Calculated properties

DFT-PBEsol run on ScInSi2O7 [C2], +1% biaxial strain in the (001) plane finished: volume = 11.9 Å³/atom
rSCAN run on MoZrSiGe [#47], P = 3 GPa finished: density of states within about 0.2 eV of the Fermi level = 0.516 states/eV per atom, mean Fermi velocity = 5.789 10⁵ m/s
DFT-PBEsol run on Cu2InAlO4 [P-6m2] (remark: doubtful: the differences between the cells may be largely numerical noise or rounding) finished: hole mass (harmonic mean over directions) = 1.409 m_e
PET-MAD-S 1.6 (machine-learned potential) run on In4NPAs2 [P-42m] finished: elastic constant C44 = 37.43 GPa
DFT-PBE run on Nb4C2PS [#187], (0001)-plane biaxial strain: +1.2% finished: density of states within about 0.2 eV of the Fermi level = 0.408 states/eV per atom, energy relative to the unstrained cell = 3.253 meV/atom, mean in-plane stress, positive in tension = 3.365 GPa
DFT (LDA) run on Sn2W2S3Se5 [#156], P = 6 GPa finished: density of states within about 0.4 eV of the Fermi level = 0.300 states/eV per atom
DFT-PBEsol run on RbNbCl6, sheet finished: electron affinity = 5.44 eV
GFN1-xTB (tight binding) run on AlB3N4 [#25], P = 1 GPa finished: volume = 10.6 Å³/atom
MACE-MPA-0 (machine-learned potential) run on Cd2CaBaO4 [#123] finished: lowest optical phonon at the zone centre (negative if imaginary) = -130.4 cm⁻¹
DFT (r2SCAN) run on AlScN2 [#156], P = 5 GPa (remark: doubtful) finished: hole mass (harmonic mean over directions) = 5.794 m_e
rigid-ion Morse (force field) run on Mg2SnO4 [P-3m1] finished: lowest optical phonon at the zone centre (negative if imaginary) = -143.8 cm⁻¹
DFT (LDA) run on YGe2SbTe5 [P3m1] finished: hole mass (harmonic mean over directions) = 0.114 m_e
PBE0 run on Pb2SnSeTe2 [#164], uniaxial strain ε = +2.4% along [11-20] finished: computed smallest direct gap = 1.058 eV
DFT (r2SCAN) run on rutile-type PdF2 [P42/mnm] finished: density of states within about 0.2 eV of the Fermi level = 0.783 states/eV per atom
DFT (LDA) run on Fe2B [#140] finished: volume = 8.2 Å³/atom [experiment: volume 9.24 Å³/atom (diffraction)]
PET-MAD-S 1.6 (machine-learned potential) run on AlZnScO4 [#160], (0001)-plane biaxial strain: -1% finished: energy relative to the unstrained cell = 1.981 meV/atom, mean in-plane stress, positive in tension = -3.108 GPa
DFT (LDA) run on hcp Ag finished: density of states within about 0.2 eV of the Fermi level = 0.276 states/eV per atom, mean Fermi velocity = 13.41 10⁵ m/s, energy relative to the fcc structure = 5.12 meV/atom
r²SCAN+D3(BJ) run on MgCdPI [P3m1], -1% biaxial strain in the (0001) plane finished: volume = 30.3 Å³/atom
PBE+SOC run on Ca2Si [#194] finished: density of states within about 0.2 eV of the Fermi level = 0.087 states/eV per atom
DFT-PBE run on Pb6S5Se [#12], (100)-plane biaxial strain: +1.5% finished: computed smallest direct gap = 0.266 eV
DFT (r2SCAN) run on Hf2SrPbO6 [#187], at the lattice parameters of PbSrPt2O6 (remark: doubtful) finished: electron effective mass = 0.47 m_e
DFT-PBE run on Mo3NbS8 [#44], (001)-plane biaxial strain: -0.5% finished: computed band gap = 0.00 eV
PBE+D3(BJ) run on BeBr2 [Ibam], +1.5% uniaxial strain along [001] finished: lattice constant a = 5.506 Å, lattice constant b = 10.36 Å, lattice constant c = 5.581 Å, density = 3.523 g/cm³, mean distance to the nearest neighbour = 2.193 Å, shortest distance from Br to its first shell of neighbours = 2.193 Å [experiment: BeBr2 (Ibam): a = 5.569, b = 10.405, c = 5.543 Å (diffraction, on the paper's own axes); unstrained BeBr2 (Ibam): density 3.47 g/cm³ (298 K)]
WC run on γ-Ni finished: magnetic moment = 0.65 μB/atom [experiment: saturation moment per atom 0.6 μB (fcc)]
DFT-PBE run on β-Si3N4, uniaxial strain ε = -3% along [1-100] (remark: without LO-TO splitting) finished: highest zone-center phonon = 1042 cm-1 [experiment: unstrained Si3N4 (P63/m): highest zone-centre phonon 1047 cm⁻¹ (Raman)]
PBE+D3(BJ) run on TaMoS4 [#187] finished: volume = 18.0 Å³/atom
DFT-PBEsol run on VS2 [#205], (001)-plane biaxial strain: -1% finished: largest spin moment on one atom = 1.400 μB, energy relative to the unstrained cell = 2.617 meV/atom, mean in-plane stress, positive in tension = -2.539 GPa
DFT-PBE run on TiZrHfSiO8 [#3], (100)-plane biaxial strain: -2% finished: electron effective mass = 1.04 m_e
spline MEAM (force field) run on lonsdaleite Si, (10-10)-plane biaxial strain: +0.5% finished: lowest optical phonon at the zone centre (negative if imaginary) = 161.8 cm⁻¹
DFT-PBEsol run on InSbS3, sheet, on the lattice of BiSbS3 finished: computed smallest direct gap = 1.736 eV
DFT-PBE run on Zr3N2 [#167], sheared by +3.6% between the [0001] and [1-100] axes finished: density of states within about 0.2 eV of the Fermi level = 0.431 states/eV per atom, energy relative to the unstrained cell = 6.840 meV/atom, shear stress = 4.138 GPa
HSE06@PBE run on NbAlSr2O6 [#123], uniaxial strain ε = +1.5% along [100] finished: computed smallest direct gap = 3.026 eV